Simulation summary

- cubic sodium tetraselenoantimonate, +1% isotropic strain within the (001) plane: HSE03 calculated minimum direct band gap 1.638 eV
- HgCd3S3Se [P3m1]: optB88-vdW (remark: doubtful: the gap is so narrow that the bands may be crossed or inverted) calculated minimum direct band gap 0.142 eV
- HfSiC2 [P3m1], +2% [0001] uniaxial strain: r²SCAN calculated minimum direct band gap 1.415 eV
- InGa2AlP4 [Pm]: HSE06@PBE calculated minimum direct band gap 1.974 eV
- Bi2Te2S [R-3m]: HSEsol calculated minimum direct band gap 0.386 eV [experiment: band gap = 0.22 eV (polycrystal, from the Seebeck coefficient against temperature)]
- In4Te2SeS [P3m1], -0.5% [11-20] uniaxial strain: PBE+rVV10L (remark: doubtful: the gap is so narrow that the bands may be crossed or inverted) calculated minimum direct band gap 0.143 eV
- ordered W0.5Mo0.5S2 [P-6m2]: HSE06@PBE calculated minimum direct band gap 2.121 eV [experiment: W0.5Mo0.5S2 (alloy, 2H, P63/mmc): smallest direct gap = 1.94 eV (80 K, reflectance spectroscopy)]
- Li2AgCl3 [Immm], +0.8% isotropic strain within the (100) plane: GGA-PBEsol calculated minimum direct band gap 3.450 eV
- ordered Ga0.5Al0.5Sb [Pmc2_1]: GGA-PBEsol calculated minimum direct band gap 0.442 eV
- ScTlS2 [P63/mmc], -1.2% biaxial strain in the (10-10) plane: TPSS calculated minimum direct band gap 1.633 eV
- LaTaP2Cl2 [R-3m]: r²SCAN (remark: doubtful: the gap is so narrow that the bands may be crossed or inverted) calculated minimum direct band gap 0.176 eV
- In6S7 (hexaindium heptasulfide) [P2_1/m]: HSE06@PBE calculated minimum direct band gap 0.584 eV [experiment: band gap = 0.93 eV (optical band-edge spectroscopy)]
- MgPbO2 [P4/nmm], +1.6% [001] uniaxial strain: HSE06@PBE calculated minimum direct band gap 2.861 eV
- Ga2SiTe [P3m1], -1% isotropic strain within the (0001) plane: HSE06 calculated minimum direct band gap 0.291 eV
- YAgSe2 [P2_12_12_1]: HSE06 calculated minimum direct band gap 2.081 eV
- Sn2CO2 [I-4m2]: rSCAN calculated minimum direct band gap 0.639 eV
- GaAl2Sb3 [I-4m2], +1% [001] uniaxial strain: PBE0 calculated minimum direct band gap 2.123 eV
- PbZnTe2 [P3m1]: r²SCAN calculated minimum direct band gap 1.183 eV
- ordered W0.5Mo0.5Te2 [Cc]: r²SCAN+rVV10 calculated minimum direct band gap 0.996 eV
- Sr4As2O [I4/mmm], at the lattice parameters of Sr4P2O: PBE+D3(BJ) calculated minimum direct band gap 1.312 eV
- CuGaW2O8 [P2], +1.5% biaxial strain in the (010) plane, other dimensions held: GGA-PBE calculated minimum direct band gap 0.495 eV
- ordered Ge0.1Si0.9 [Imm2]: GGA-PBE calculated minimum direct band gap 0.752 eV
- Ba2AlTaO6 (barium aluminum tantalate) [P4/mmm], +2% isotropic strain within the (100) plane: HSE06@PBE calculated minimum direct band gap 3.243 eV
- rutile titanium(IV) oxide [P4_2/mnm], -1.5% isotropic strain within the (001) plane: GGA-PBE calculated minimum direct band gap 1.891 eV [experiment: unstrained TiO2 (rutile, P42/mnm): smallest direct gap = 3.2 eV]
- ordered PbS0.5Se0.5 [C2/m], (001) in-plane biaxial strain of +3%, no out-of-plane cell relaxation: r²SCAN calculated minimum direct band gap 0.858 eV [experiment: unstrained PbS0.5Se0.5 (alloy, Fm-3m): band gap = 0.33 eV (300 K)]
- rock-salt scandium(III) nitride, -2.25% isotropic strain within the (001) plane: HSE06 calculated minimum direct band gap 1.880 eV [experiment: unstrained ScN (rock-salt, Fm-3m): smallest direct gap = 2.1 eV]
- CdIn2O4 [Imma], +0.75% biaxial strain in the (001) plane: GGA-PBE (remark: doubtful: the gap is so narrow that the bands may be crossed or inverted) calculated minimum direct band gap 0.067 eV
- ordered AlP0.5As0.5 [R3m], -0.5% isotropic strain within the (0001) plane: GGA-PBEsol calculated minimum direct band gap 2.106 eV
- Cs2RbPb3I9 [P-3m1]: HSE06 calculated minimum direct band gap 1.964 eV
- Cd3SSe2 [P3m1]: GGA-PBEsol calculated minimum direct band gap 0.504 eV
- Si (elemental silicon) [I-43m], +2.4% [001] uniaxial strain: HSE06@PBE calculated minimum direct band gap 1.852 eV [experiment: unstrained Si (phase not stated): smallest direct gap = 3.4 eV (4.2 K, at Γ point)]
- Mg4TeSe3 [P-43m]: HSE06 calculated minimum direct band gap 3.032 eV